According to r2SCAN, Ba<sub>2</sub>CdO<sub>3</sub> (space group C2/c, #15) has a density ρ of 6.27 g/cm^3, an energy above the convex hull of competing phases of 25 meV/atom and a cohesive energy of 4.54 eV atom⁻¹.
According to r²SCAN+rVV10, the (010) surface of RbCdBr3 (space group Pnma) has a surface energy σ of 0.31 J m-2.
At the r²SCAN+rVV10 level, Ga2Te5 (space group I4/m) shows a calculated energy band gap of 1.18 eV. Experimentally, Ga2Te5 (I4/m) has a smallest direct gap of 1.36 eV (film, optical absorption corrected for scattering).
According to r²SCAN+rVV10, Ba2YInSe5 (space group Cmc21) has a K<sub>0</sub> of 40 GPa.
According to r2SCAN, Cd(C4H4N2)(SCN)2 (space group P21/m) has a r2SCAN high-frequency relative permittivity of 3.13.
According to r²SCANh, Ag<sub>8</sub>As<sub>7</sub>GeSe<sub>16</sub> (space group P-1, #2) has a ΔE<sub>f</sub> of -0.09 eV atom⁻¹.
According to HSE06, Te<sub>4</sub>TlY (space group P4/nbm, #125) has a hole Fermi surface complexity factor (HSE06) of 2.7, a hole mass m<sub>h</sub> along the lowest-mass direction with the HSE06 hybrid functional of 0.24 m₀, a largest principal hole effective mass (HSE06) of 12.17 m₀, a minimum vertical separation between the two highest valence bands near the VBM (HSE06) of 0.79 eV, an assured p-type complexity factor at the HSE06 level of 2.7 and an assured valence-band density of states effective mass at the HSE06 level of 0.70 m₀.
At the an optimally tuned hybrid (PBE-based, with a spin-orbit correction) level, monoclinic wolframite scandium orthoniobate shows a calculated smallest vertical gap minus fundamental gap at the optimally tuned hybrid level of 0.04 eV.
According to the study of adsorption in HSE06 (starting from r²SCAN's structures), CdGe<sub>2</sub>P<sub>4</sub>Zn(100) (space group I-4, #82) has an adsorption energy E<sub>ads</sub> of CO calculated with the HSE06 hybrid functional of -0.19 eV.
At the r²SCAN+rVV10 level, Ag<sub>2</sub>BeSnTe<sub>4</sub>(102) (space group I-42m, #121) shows a surface energy σ of 0.42 J m-2.
According to r2SCAN, CuFe<sub>2</sub>Pd<sub>6</sub>(001) (space group Fmmm, #69) has a surface energy σ of 1.78 J m-2.
According to r2SCAN, zinc dissolved at low concentration in CGaTa<sub>3</sub> (space group Cmcm, #63) has a zinc heat of solution of 0.35 eV, a solution enthalpy ΔH<sub>sol</sub> of Zn at the solid solubility limit of 0.42 eV and a lattice volume change per dissolved zinc atom of -0.6 Å3.